When tetragonal MoNb₄ (110) (I4/m) (t_film = 15.4 Å) is calculated with HSE12, the calculated band-gap energy is 0.00 eV. When the (110) surface of TaZn8 (I4/mmm) (11.6 Å film) is calculated with HISS, the calculated band-gap energy is 0.00 eV. As measured, Ga2SrTe4 (I4/mcm) has a band gap of 0.93 eV (powder, 295 K, diffuse reflectance). When orthorhombic Ga₂SrTe₄ (Cccm) is calculated with PBEsol, the calculated band-gap energy is 0.22 eV. When cubic IrFr₃F₆ (110) (Fm-3m) (t_film = 10.2 Å) is calculated with PBEsol, the calculated band-gap energy is 1.39 eV. When eta-Sn₄Au (010) (Ccce) (t_film = 17.6 Å) is calculated with HSE06, the calculated band-gap energy is 0.00 eV. When D022 Ni₃W (100) (t_film = 7.1 Å) is calculated with optB86b-vdW, the calculated band-gap energy is 0.00 eV. When a (010) film of SrRuSi2 (about 8 Å thick (on the ordered crystal's own axes), with Co for the outermost Ru) is calculated with HSE06, the calculated band-gap energy is 0.00 eV. We ran HSE06+D3 on monoclinic InSbS (Cm) and found that its calculated band-gap energy is 1.38 eV. When a (100) film of Ba2CdB2O6 (about 8 Å thick, with Sr for the outermost Ba) is calculated with PBEsol+SOC, the calculated band-gap energy is 2.65 eV. We ran HISS on monoclinic SnAuCu₄ (C2) and found that its calculated band-gap energy is 0.00 eV. We ran PBEsol on triclinic Ga₆PSb₂As₃ (P1) and found that its calculated band-gap energy is 0.20 eV. We ran PBEsol on orthorhombic NiTi₃ (001) (Cmcm) (t_film = 8.2 Å) and found that its calculated band-gap energy is 0.00 eV. We ran HSE12s on cubic ZnRh₂Ge (110) (Fm-3m) (t_film = 4.2 Å) and found that its calculated band-gap energy is 0.00 eV. When monoclinic VAg₂PO₆ (C2/m) is calculated with PBE0, the calculated band-gap energy is 3.50 eV. When monoclinic Ta₂Te₃ (C2/m) is calculated with r2SCAN+D3(BJ), the calculated band-gap energy is 0.00 eV. In experiments on YbNbO4 (monoclinic fergusonite, C2/c), the band gap is 4.9 eV (powder, UV-vis diffuse reflectance). We ran HSE06 on YbNbO4 (I41/amd) (remark: 4f levels left out) and found that its calculated band-gap energy is 5.73 eV. We ran HSE06 on rhombohedral Zr₂HfAl₄C₆ (10-11) (R-3m) (t_film = 8.6 Å) and found that its calculated band-gap energy is 0.00 eV. We ran r2SCAN+D3(BJ) on an ultrathin sheet of monoclinic In₄Se₃S (Pm) (thickness of 2 layers) and found that its calculated band-gap energy is 1.53 eV. We ran GW (G0W0@r2SCAN) on the (110) surface of Rb2TeO2F4 (C2/m) (10.4 Å film) (remark: doubtful) and found that its calculated band-gap energy is 7.45 eV. When Sr3Hg2Ge2 (Immm) is calculated with HSE06, the calculated band-gap energy is 0.00 eV. We ran HSE06 on rhombohedral Cu₃Ni₂Ru₂ (R3m) and found that its calculated band-gap energy is 0.00 eV. When tetragonal AgPtY₂ (110) (P4/mmm) (t_film = 9.9 Å) is calculated with HSEsol, the calculated band-gap energy is 0.00 eV. We ran r²SCAN on tetragonal Y₃Te₂Se (100) (I4/mmm) (t_film = 8.4 Å) and found that its calculated band-gap energy is 0.00 eV. We ran HSE06 on tetragonal Ni₂Mn (I4₁/amd) and found that its calculated band-gap energy is 0.00 eV.